{"formula": "InGa3As2P2", "sg": "Pm", "xc": "PBEsol", "density [g/cc]": 4.922, "average distance from each atom to its closest neighbor [Å]": 2.412, "unit cell dimension a [Å]": 6.574, "unit-cell parameter b [Å]": 3.975, "c [Å]": 6.917, "lattice parameter β (conventional cell) [degrees]": 90.11}
{"formula": "Hf3Zr3C2N2", "sg": "R3", "case": "2 + 2 superlattice", "xc": "PBEsol", "density [g/cc]": 10.03, "average distance from each atom to its closest neighbor [Å]": 2.254, "unit cell dimension a [Å]": 5.613, "c [Å]": 31.35, "average distance d_avg from Zr to the 4 nearest atoms [Å]": 2.287, "average distance d_avg from Hf to the 4 nearest atoms [Å]": 2.261}
{"formula": "SnPbSi2Ge4", "sg": "P3m1", "case": "(1+1) SL", "xc": "PBEsol", "density [g/cc]": 5.486, "average distance from each atom to its closest neighbor [Å]": 2.483, "unit cell dimension a [Å]": 4.147, "c [Å]": 13.67, "average distance d_avg from Sn to the 4 nearest atoms [Å]": 2.585, "average distance d_avg from Pb to the 4 nearest atoms [Å]": 2.633}
{"formula": "CsSnBrICl", "sg": "P4/mmm", "case": "(2+2) SL", "xc": "PBEsol", "density [g/cc]": 4.121, "average distance from each atom to its closest neighbor [Å]": 3.108, "unit cell dimension a [Å]": 5.878, "c [Å]": 23.04, "average distance d_avg from I to the 2 nearest atoms [Å]": 2.947, "average distance d_avg from Cl to the 2 nearest atoms [Å]": 2.939}
{"formula": "PdPtGeSi", "sg": "P21", "case": "2 + 2 superlattice", "xc": "PBE", "density [g/cc]": 10.44, "average distance from each atom to its closest neighbor [Å]": 2.487, "unit cell dimension a [Å]": 5.779, "unit-cell parameter b [Å]": 6.157, "c [Å]": 7.190, "lattice parameter β (conventional cell) [degrees]": 90.09}
{"formula": "In2AlGaSb4", "sg": "Pm", "case": "1 + 1 superlattice", "xc": "r2SCAN", "density [g/cc]": 5.252, "average distance from each atom to its closest neighbor [Å]": 2.708, "unit cell dimension a [Å]": 7.779, "unit-cell parameter b [Å]": 4.497, "c [Å]": 7.789, "lattice parameter β (conventional cell) [degrees]": 109.3}
{"formula": "NaCuIn2I8", "sg": "P3m1", "case": "(1+1) SL", "xc": "PBE+D3(BJ)", "density [g/cc]": 5.582, "average distance from each atom to its closest neighbor [Å]": 3.012, "unit cell dimension a [Å]": 4.168, "c [Å]": 26.33, "average distance d_avg from Na to the 6 nearest atoms [Å]": 3.118, "average distance d_avg from Cu to the 6 nearest atoms [Å]": 2.829}
{"formula": "MnFeNi", "sg": "I4mm", "xc": "PBEsol", "remark": "doubtful", "density [g/cc]": 9.015, "average distance from each atom to its closest neighbor [Å]": 2.427, "unit cell dimension a [Å]": 2.427, "c [Å]": 10.60, "average distance d_avg from Ni to the 8 nearest atoms [Å]": 2.453}
{"formula": "TaWN", "sg": "R-3m", "case": "(2+2) SL", "xc": "LDA", "density [g/cc]": 17.08, "average distance from each atom to its closest neighbor [Å]": 2.145, "unit cell dimension a [Å]": 2.899, "c [Å]": 30.34, "average distance d_avg from Ta to the 3 nearest atoms [Å]": 2.151, "average distance d_avg from W to the 3 nearest atoms [Å]": 2.139}
{"formula": "Mg2TeSe", "sg": "P4/nmm", "case": "(2+2) SL", "xc": "PBE", "density [g/cc]": 4.433, "average distance from each atom to its closest neighbor [Å]": 2.739, "unit cell dimension a [Å]": 4.082, "c [Å]": 11.47, "average distance d_avg from Se to the 6 nearest atoms [Å]": 2.823, "average distance d_avg from Te to the 6 nearest atoms [Å]": 2.942}
{"formula": "SiGeS4", "sg": "Pbcm", "case": "2 + 2 superlattice", "xc": "r2SCAN+D3(BJ)", "density [g/cc]": 2.528, "average distance from each atom to its closest neighbor [Å]": 2.179, "unit cell dimension a [Å]": 11.43, "unit-cell parameter b [Å]": 9.263, "c [Å]": 5.682, "average distance d_avg from Si to the 4 nearest atoms [Å]": 2.143}
{"formula": "cubic perovskite SrSnO3", "xc": "PBE", "density [g/cc]": 6.123, "average distance from each atom to its closest neighbor [Å]": 2.220, "unit cell dimension a [Å]": 4.101, "average distance d_avg from Sr to the 12 nearest atoms [Å]": 2.900, "experiment": "SrSnO3 (perovskite, Pnma): density = 6.434 g/cm³ (from unit-cell volume)"}
{"formula": "MoWO6", "sg": "P4mm", "case": "(1+1) SL", "xc": "PBE", "density [g/cc]": 5.382, "average distance from each atom to its closest neighbor [Å]": 1.815, "unit cell dimension a [Å]": 5.313, "c [Å]": 4.107, "average distance d_avg from W to the 5 nearest atoms [Å]": 1.875, "average distance d_avg from Mo to the 5 nearest atoms [Å]": 1.865}
{"formula": "Al2Ga2N2PAs", "sg": "Pm", "case": "(1+1) SL", "xc": "PBEsol", "density [g/cc]": 4.321, "average distance from each atom to its closest neighbor [Å]": 2.055, "unit cell dimension a [Å]": 5.903, "unit-cell parameter b [Å]": 3.496, "c [Å]": 6.095, "lattice parameter β (conventional cell) [degrees]": 90.09}
{"formula": "RuPtNi2Si4", "sg": "Pm", "xc": "PBEsol", "density [g/cc]": 8.375, "average distance from each atom to its closest neighbor [Å]": 2.332, "unit cell dimension a [Å]": 5.467, "unit-cell parameter b [Å]": 3.167, "c [Å]": 6.021, "lattice parameter β (conventional cell) [degrees]": 90.10}
{"formula": "MgCdZn2S4", "sg": "P3m1", "case": "(2+2) SL", "xc": "PBEsol", "density [g/cc]": 3.848, "average distance from each atom to its closest neighbor [Å]": 2.362, "unit cell dimension a [Å]": 3.912, "c [Å]": 25.77, "average distance d_avg from Cd to the 4 nearest atoms [Å]": 2.482, "average distance d_avg from Mg to the 4 nearest atoms [Å]": 2.422}
{"formula": "In4AlGaN6", "sg": "Pc", "case": "2 + 2 superlattice", "xc": "PBEsol", "density [g/cc]": 6.354, "average distance from each atom to its closest neighbor [Å]": 2.025, "unit cell dimension a [Å]": 8.384, "unit-cell parameter b [Å]": 6.789, "c [Å]": 5.877, "lattice parameter β (conventional cell) [degrees]": 90.01}
{"formula": "TiSnSe2S2", "sg": "P3m1", "case": "(2+2) SL", "xc": "PBE+D3(BJ)", "density [g/cc]": 4.866, "average distance from each atom to its closest neighbor [Å]": 2.546, "unit cell dimension a [Å]": 3.605, "c [Å]": 11.79, "average distance d_avg from S to the 3 nearest atoms [Å]": 2.501, "average distance d_avg from Se to the 3 nearest atoms [Å]": 2.635}
{"formula": "BiFeO3", "sg": "R3c", "xc": "PBEsol", "remark": "not the ground state", "density [g/cc]": 9.022, "average distance from each atom to its closest neighbor [Å]": 2.030, "unit cell dimension a [Å]": 5.459, "c [Å]": 13.38, "average distance d_avg from Fe to the 6 nearest atoms [Å]": 1.964, "experiment": "density = 8.33 g/cm³ (rhombohedral R3c, powder, X-ray density, XRD Rietveld), a = 5.579, c = 13.872 Å (rhombohedral, ceramic, traces of Bi2Fe4O9, XRD Rietveld refinement)"}
{"formula": "SnGe3Se4", "sg": "Pm", "xc": "PBEsol", "density [g/cc]": 5.828, "average distance from each atom to its closest neighbor [Å]": 2.676, "unit cell dimension a [Å]": 4.051, "unit-cell parameter b [Å]": 8.011, "c [Å]": 5.731, "lattice parameter β (conventional cell) [degrees]": 91.61}
{"formula": "LaPd2GaSb", "sg": "Pma2", "case": "2 + 2 superlattice", "xc": "PBE", "density [g/cc]": 8.345, "average distance from each atom to its closest neighbor [Å]": 2.716, "unit cell dimension a [Å]": 6.506, "unit-cell parameter b [Å]": 10.31, "c [Å]": 6.443, "average distance d_avg from Sb to the 4 nearest atoms [Å]": 2.700}
{"formula": "SnPbSTe", "sg": "Pm", "case": "(3+3) SL", "xc": "PBE", "density [g/cc]": 6.245, "average distance from each atom to its closest neighbor [Å]": 2.856, "unit cell dimension a [Å]": 4.650, "unit-cell parameter b [Å]": 4.378, "c [Å]": 19.06, "lattice parameter β (conventional cell) [degrees]": 93.65}
{"formula": "half-Heusler TiNiSn", "xc": "PBE", "density [g/cc]": 7.133, "average distance from each atom to its closest neighbor [Å]": 2.573, "unit cell dimension a [Å]": 5.942, "average distance d_avg from Ni to the 8 nearest atoms [Å]": 2.573, "experiment": "density = 7.14 g/cm³ (AgAsMg type, powder, X-ray density), a = 5.931 Å (half-Heusler, synchrotron powder XRD)"}
{"formula": "GaZnSb", "sg": "F-43m", "xc": "PBEsol", "density [g/cc]": 6.279, "average distance from each atom to its closest neighbor [Å]": 2.805, "unit cell dimension a [Å]": 6.477, "average distance d_avg from Ga to the 8 nearest atoms [Å]": 2.805}
{"formula": "In2AlGaN2As2", "sg": "Pmm2", "case": "(1+1) SL", "xc": "PBE", "density [g/cc]": 5.480, "average distance from each atom to its closest neighbor [Å]": 2.183, "unit cell dimension a [Å]": 3.509, "unit-cell parameter b [Å]": 3.941, "c [Å]": 11.05, "average distance d_avg from Ga to the 2 nearest atoms [Å]": 2.038}
{"formula": "HfZrTaNbS8", "sg": "Pm", "case": "(2+2) SL", "xc": "PBE+D3(BJ)", "density [g/cc]": 5.592, "average distance from each atom to its closest neighbor [Å]": 2.484, "unit cell dimension a [Å]": 6.010, "unit-cell parameter b [Å]": 3.447, "c [Å]": 22.93, "lattice parameter β (conventional cell) [degrees]": 90.16}
{"formula": "CoNiSi2Ge2", "sg": "P4mm", "case": "(1+1) SL", "xc": "PBE", "density [g/cc]": 6.205, "average distance from each atom to its closest neighbor [Å]": 2.375, "unit cell dimension a [Å]": 3.926, "c [Å]": 5.541, "average distance d_avg from Si to the 10 nearest atoms [Å]": 2.601, "average distance d_avg from Ge to the 10 nearest atoms [Å]": 2.652}
{"formula": "PtPdGe2", "sg": "Pmn21", "xc": "PBE", "density [g/cc]": 11.09, "average distance from each atom to its closest neighbor [Å]": 2.512, "unit cell dimension a [Å]": 3.696, "unit-cell parameter b [Å]": 5.801, "c [Å]": 6.238, "average distance d_avg from Pd to the 10 nearest atoms [Å]": 2.769}
{"formula": "Mg2Zn2S3Se", "sg": "Cm", "case": "(4+4) SL", "xc": "r2SCAN", "density [g/cc]": 3.374, "average distance from each atom to its closest neighbor [Å]": 2.391, "unit cell dimension a [Å]": 13.08, "unit-cell parameter b [Å]": 3.943, "c [Å]": 13.73, "lattice parameter β (conventional cell) [degrees]": 99.86}
{"formula": "SiGeTeS3", "sg": "P2", "case": "(2+2) SL", "xc": "PBE", "density [g/cc]": 3.256, "average distance from each atom to its closest neighbor [Å]": 2.248, "unit cell dimension a [Å]": 6.188, "unit-cell parameter b [Å]": 5.803, "c [Å]": 9.251, "lattice parameter β (conventional cell) [degrees]": 95.02}
{"formula": "HfTiO4", "sg": "Pmma", "case": "2 + 2 superlattice", "xc": "PBE", "density [g/cc]": 6.214, "average distance from each atom to its closest neighbor [Å]": 1.996, "unit cell dimension a [Å]": 3.920, "unit-cell parameter b [Å]": 3.904, "c [Å]": 10.14, "average distance d_avg from Ti to the 6 nearest atoms [Å]": 1.988, "experiment": "HfTiO4 (Pbcn): density = 7.21 g/cm³"}
{"formula": "HfZnCd", "sg": "Imma", "case": "1 + 1 superlattice", "xc": "PBEsol", "density [g/cc]": 10.95, "average distance from each atom to its closest neighbor [Å]": 2.800, "unit cell dimension a [Å]": 5.290, "unit-cell parameter b [Å]": 5.442, "c [Å]": 7.505, "average distance d_avg from Zn to the 6 nearest atoms [Å]": 2.661}